DFT results

Crystal & Space group & System & Theory & Result & expt. \\
\hline
Ba$_{2}$YCu$_{3}$O$_{8}$ (barium yttrium copper oxide) & P4/mmm, #123 & - & r2SCAN & lattice parameter along the a axis 3.886 Å; cell length c 11.43 Å; density ρ 6.563 g/cc; average distance from each atom to its closest neighbor 2.106 Å; shortest Cu–neighbor distance in the first coordination shell 1.943 Å; d$_{max}$ from Cu to its first coordination shell 1.999 Å & - \\
1T-rhodium ditelluride & P$\bar{3}$m1, #164 & -2.4% biaxial strain in the (0001) plane & PBEsol & lattice parameter along the a axis 3.814 Å; cell length c 5.449 Å; density ρ 8.664 g/cc; average distance from each atom to its closest neighbor 2.620 Å; shortest Rh–neighbor distance in the first coordination shell 2.620 Å; d$_{max}$ from Rh to its first coordination shell 2.620 Å & unstrained RhTe2 (CdI2 type, P-3m1): a = 3.92, c = 5.41 Å (high-temperature form); unstrained RhTe2 (P-3m1): density 8.26 g/cm³ (X-ray density) \\
LiAg$_{3}$H$_{4}$F$_{8}$ & R$\bar{3}$m, #166 & at 3 GPa & PBEsol & lattice parameter along the a axis 6.865 Å; density ρ 4.351 g/cc; average distance from each atom to its closest neighbor 1.412 Å; shortest H–neighbor distance in the first coordination shell 1.119 Å; d$_{max}$ from H to its first coordination shell 1.145 Å; relative volume change -6.112 % & - \\
SrSc$_{2}$Si$_{2}$ (strontium scandium silicide) & P4mm, #99 & - & PBE & lattice parameter along the a axis 4.800 Å; cell length c 6.903 Å; density ρ 2.440 g/cc; average distance from each atom to its closest neighbor 2.746 Å & - \\
Ge$_{3}$Si$_{11}$ & Imm2, #44 & at 6 GPa & PBEsol & lattice parameter along the a axis 3.801 Å; b lattice parameter 3.801 Å; cell length c 37.55 Å; density ρ 3.226 g/cc; average distance from each atom to its closest neighbor 2.321 Å; shortest Ge–neighbor distance in the first coordination shell 2.340 Å & - \\
cadmium ferrite & I4$_{1}$/amd, #141 & +1% biaxial strain in the (001) plane & PBEsol & lattice parameter along the a axis 6.086 Å; cell length c 8.809 Å; density ρ 5.866 g/cc; average distance from each atom to its closest neighbor 2.025 Å; shortest Fe–neighbor distance in the first coordination shell 2.004 Å; d$_{max}$ from Fe to its first coordination shell 2.057 Å & unstrained CdFe2O4 (spinel, Fd-3m): density 5.76 g/cm³ (X-ray density) \\
Fe2BiTiO6 & R3 & - & PBE & lattice parameter along the a axis 5.333 Å; cell length c 14.36 Å; density ρ 6.541 g/cc; average distance from each atom to its closest neighbor 1.995 Å; shortest O–neighbor distance in the first coordination shell 1.935 Å; d$_{max}$ from O to its first coordination shell 2.290 Å & - \\
SrZn$_{2}$Sb$_{2}$ (strontium zinc antimonide) & P$\bar{3}$m1, #164 & - & r2SCAN & lattice parameter along the a axis 4.510 Å; cell length c 7.738 Å; density ρ 5.626 g/cc; average distance from each atom to its closest neighbor 2.835 Å; shortest Zn–neighbor distance in the first coordination shell 2.708 Å; d$_{max}$ from Zn to its first coordination shell 2.791 Å & a = 4.5, c = 7.716 Å (polycrystal, powder X-ray diffraction) \\
spinel cobalt orthotitanate & Fd$\bar{3}$m, #227 & at 10 GPa & PBEsol & lattice parameter along the a axis 8.183 Å; density ρ 5.570 g/cc; average distance from each atom to its closest neighbor 1.875 Å; mean distance d$_{avg}$ of the 6 nearest atoms from the Co site 2.020 Å & Co2TiO4 (cubic, Fd-3m) at ambient pressure: density 5.1 g/cm³ (298 K); Co2TiO4 (spinel, Fd-3m) at ambient pressure: a = 8.445 Å \\
Cu$_{2}$SnP$_{2}$Cl$_{2}$ & Fmm2, #42 & -1.2% uniaxial strain along [001] & PBE+D3(BJ) & lattice parameter along the a axis 6.103 Å; b lattice parameter 7.923 Å; cell length c 11.84 Å; density ρ 4.395 g/cc; average distance from each atom to its closest neighbor 2.333 Å; shortest P–neighbor distance in the first coordination shell 2.128 Å & - \\
CsCl-type SrCd & - & - & PBEsol & lattice parameter along the a axis 3.979 Å; density ρ 5.273 g/cc; average distance from each atom to its closest neighbor 3.446 Å & a = 4.011 Å (CsCl type) \\
Ag$_{2}$TaNbO$_{6}$ (silver tantalum niobium oxide) & R3, #146 & -3% biaxial strain in the (0001) plane & PBEsol & lattice parameter along the a axis 5.314 Å; cell length c 14.31 Å; density ρ 8.335 g/cc; average distance from each atom to its closest neighbor 2.001 Å; shortest Ag–neighbor distance in the first coordination shell 2.262 Å; d$_{max}$ from Ag to its first coordination shell 2.266 Å & - \\
GeBiSbTe4 & P2 & - & PBE & lattice parameter along the a axis 7.409 Å; b lattice parameter 9.167 Å; cell length c 7.409 Å; density ρ 6.391 g/cc; average distance from each atom to its closest neighbor 2.884 Å; angle β between the conventional lattice vectors a and c 109.3 degrees & - \\
intermetallic Mg$_{3}$Ir & P6$_{3}$/mmc, #194 & +1.5% biaxial strain in the (0001) plane & PBEsol & lattice parameter along the a axis 4.608 Å; cell length c 8.154 Å; density ρ 5.871 g/cc; average distance from each atom to its closest neighbor 2.666 Å; shortest Mg–neighbor distance in the first coordination shell 2.661 Å; d$_{max}$ from Mg to its first coordination shell 3.010 Å & unstrained Mg3Ir (P63/mmc): a = 4.549, c = 8.229 Å (diffraction) \\
WNiSi$_{4}$ (tungsten nickel silicide) & R$\bar{3}$m, #166 & at 2.5 GPa & PBEsol & lattice parameter along the a axis 3.689 Å; cell length c 21.53 Å; density ρ 6.967 g/cc; average distance from each atom to its closest neighbor 2.324 Å & - \\
ordered Ba0.5Sr0.5HfO3 & I-42m & - & PBE & lattice parameter along the a axis 5.862 Å; cell length c 8.376 Å; density ρ 7.823 g/cc; average distance from each atom to its closest neighbor 2.225 Å & - \\
Cd8SSeTe6 & Pmm2, no. 25 & (100)-plane biaxial strain: -0.5% & PBE & lattice parameter along the a axis 4.590 Å; b lattice parameter 18.21 Å; cell length c 6.404 Å; density ρ 5.508 g/cc; average distance from each atom to its closest neighbor 2.737 Å; shortest Se–neighbor distance in the first coordination shell 2.690 Å & - \\
titanium dioxide-II & - & -3% uniaxial strain along [010] & PBE & lattice parameter along the a axis 4.639 Å; b lattice parameter 5.408 Å; cell length c 4.958 Å; density ρ 4.265 g/cc; average distance from each atom to its closest neighbor 1.883 Å; shortest Ti–neighbor distance in the first coordination shell 1.883 Å & TiO2 (Pbcn): a = 4.531, b = 5.501, c = 4.906 Å (powder, on the paper's own axes); unstrained TiO2 (TiO2 II (α-PbO2 type), Pbcn): density 4.329 g/cm³ \\
WNbSe$_{3}$Te & P3m1, #156 & +1% biaxial strain in the (0001) plane & rev-vdW-DF2 & lattice parameter along the a axis 3.470 Å; cell length c 13.04 Å; density ρ 7.826 g/cc; average distance from each atom to its closest neighbor 2.617 Å; shortest W–neighbor distance in the first coordination shell 2.565 Å; d$_{max}$ from W to its first coordination shell 2.739 Å & - \\
AlVAs$_{2}$I$_{2}$ & Amm2, #38 & +3% uniaxial strain along [100] & PBE+D3(BJ) & lattice parameter along the a axis 12.55 Å; b lattice parameter 3.835 Å; cell length c 6.443 Å; density ρ 5.156 g/cc; average distance from each atom to its closest neighbor 2.679 Å; shortest Al–neighbor distance in the first coordination shell 2.547 Å & - \\
hexagonal Ni2In & P63/mmc & - & r2SCAN & lattice parameter along the a axis 4.268 Å; cell length c 5.190 Å; density ρ 9.418 g/cc; average distance from each atom to its closest neighbor 2.508 Å; shortest Ni–neighbor distance in the first coordination shell 2.464 Å; d$_{max}$ from Ni to its first coordination shell 2.785 Å & a = 4.179, c = 5.131 Å (ε, NiAs (B8) type, 33.3 at.% In) \\
MgZn3S2Se2 & Pm & - & PBE & lattice parameter along the a axis 6.929 Å; b lattice parameter 3.989 Å; cell length c 13.06 Å; density ρ 4.070 g/cc; average distance from each atom to its closest neighbor 2.412 Å; angle β between the conventional lattice vectors a and c 90.03 degrees & - \\
ordered Si$_{0.5}$Ge$_{0.5}$ & P3m1, #156 & -0.8% biaxial strain in the (0001) plane & PBE & lattice parameter along the a axis 3.930 Å; cell length c 13.02 Å; density ρ 3.841 g/cc; average distance from each atom to its closest neighbor 2.398 Å; shortest Ge–neighbor distance in the first coordination shell 2.413 Å; d$_{max}$ from Ge to its first coordination shell 2.497 Å & - \\
AuBiSe$_{2}$ (gold bismuth selenide) & P3m1, #156 & at 4 GPa & PBEsol & lattice parameter along the a axis 4.154 Å; cell length c 6.834 Å; density ρ 9.169 g/cc; average distance from each atom to its closest neighbor 2.684 Å; shortest Bi–neighbor distance in the first coordination shell 2.844 Å; d$_{max}$ from Bi to its first coordination shell 2.906 Å & - \\
RuNiGeSi & Pm, #6 & -3% biaxial strain in the (001) plane & PBE & lattice parameter along the a axis 5.507 Å; b lattice parameter 3.016 Å; cell length c 6.373 Å; density ρ 8.174 g/cc; average distance from each atom to its closest neighbor 2.358 Å; shortest Si–neighbor distance in the first coordination shell 2.320 Å & - \\
trigonal Te & P3121 & -1.5% uniaxial strain along [11-20] & PBE+D3(BJ) & lattice parameter along the a axis 4.294 Å; cell length c 5.984 Å; density ρ 6.716 g/cc; average distance from each atom to its closest neighbor 2.937 Å; shortest Te–neighbor distance in the first coordination shell 2.936 Å; d$_{max}$ from Te to its first coordination shell 2.940 Å & unstrained Te (hexagonal A8, P3121): a = 4.456, c = 5.927 Å (293 K); unstrained Te (hexagonal chains, P3121): density 6.25 g/cm³ (298 K) \\
InSbO$_{2}$S$_{2}$ & Cmmm, #65 & - & PBE & lattice parameter along the a axis 6.761 Å; b lattice parameter 9.140 Å; cell length c 3.510 Å; density ρ 5.095 g/cc; average distance from each atom to its closest neighbor 2.221 Å & - \\
RhSb3 & Im-3 & - & PBEsol & lattice parameter along the a axis 9.248 Å; density ρ 7.864 g/cc; average distance from each atom to its closest neighbor 2.608 Å & a = 9.229 Å (skutterudite, 298 K), density 7.9 g/cm³ (skutterudite, 298 K, X-ray density) \\
Nb$_{3}$Co$_{3}$Ge$_{2}$Si & P$\bar{6}$2m, #189 & - & PBEsol & lattice parameter along the a axis 6.198 Å; cell length c 3.667 Å; density ρ 8.561 g/cc; average distance from each atom to its closest neighbor 2.440 Å; shortest Co–neighbor distance in the first coordination shell 2.353 Å; d$_{max}$ from Co to its first coordination shell 2.890 Å & - \\
Cr2VWMn4 & R-3m & - & PBEsol & lattice parameter along the a axis 4.021 Å; cell length c 19.76 Å; density ρ 10.05 g/cc; average distance from each atom to its closest neighbor 2.408 Å; shortest V–neighbor distance in the first coordination shell 2.395 Å; d$_{max}$ from V to its first coordination shell 2.446 Å & - \\
MgZnGaAl$_{3}$O$_{8}$ & R3m, #160 & - & PBEsol & lattice parameter along the a axis 5.753 Å; cell length c 14.26 Å; density ρ 4.490 g/cc; average distance from each atom to its closest neighbor 1.930 Å; shortest O–neighbor distance in the first coordination shell 1.915 Å; d$_{max}$ from O to its first coordination shell 1.990 Å & - \\
ordered GeS$_{0.125}$Se$_{0.875}$ & Pm, #6 & -1.2% biaxial strain in the (001) plane & rev-vdW-DF2 & lattice parameter along the a axis 4.340 Å; b lattice parameter 7.635 Å; cell length c 11.02 Å; density ρ 5.301 g/cc; average distance from each atom to its closest neighbor 2.556 Å; shortest S–neighbor distance in the first coordination shell 2.453 Å & - \\